First-principles data

- lime (calcia), under uniaxial strain of -3% in the [110] direction: DFT (LDA) average volume per atom 12.8 Å³/atom; vs measured: unstrained CaO (Fm-3m): volume 13.94 Å³/atom (298 K, diffraction)
- monoclinic Mg$_{2}$Sn$_{2}$Se$_{3}$Te (Cm, no. 8), -3% (100) biaxial strain: DFT (r2SCAN) computed band gap 0.41 eV
- orthorhombic CaPdAg (Imma, no. 74), keeping the CaPdCu lattice: DFT (PBEsol) electron-phonon interaction constant lambda 0.112, mean free path l$_{e}$ of conduction electrons at room temperature 27.40 nm
- orthorhombic WRuIrCo (Pmmm, no. 47): hybrid DFT (HSE06) computed band gap 0.00 eV
- MoAgGa2 (P4/mmm): DFT (r2SCAN) ρλ product along [001] 10.26 10⁻¹⁶ Ω m²
- tetragonal Sr$_{2}$NbO$_{4}$ (I4/mmm, no. 139): HSEsol (remark: without LO-TO splitting) top zone-centre optical mode 640 cm⁻¹
- monoclinic ScInSe$_{2}$O$_{6}$F$_{2}$ (Pm, no. 6): DFT (r2SCAN) electron effective mass m* 1.63 mₑ
- Cs2CdZnF6 (Fm-3m): CAM-B3LYP computed band gap 8.88 eV
- Li3BiS4 (I-42m): r2SCAN+SOC electron effective mass m* 0.78 mₑ
- hexagonal Y$_{2}$S (P6$_{3}$mc, no. 186), keeping the Sc$_{2}$S lattice: DFT (LDA) mean density of states in a window of roughly ±0.2 eV centred on E$_{F}$ 0.613 states/eV per atom
- rhombohedral KIrS$_{2}$ (R3m, no. 160), under uniaxial strain of +1.5% in the [0001] direction: DFT (r2SCAN) lowest optical phonon frequency at Γ (imaginary shown as negative) 102.1 cm⁻¹
- tetragonal HfNbInAl (P4mm, no. 99): DFT (PBEsol) (remark: without LO-TO splitting) top zone-centre optical mode 328 cm⁻¹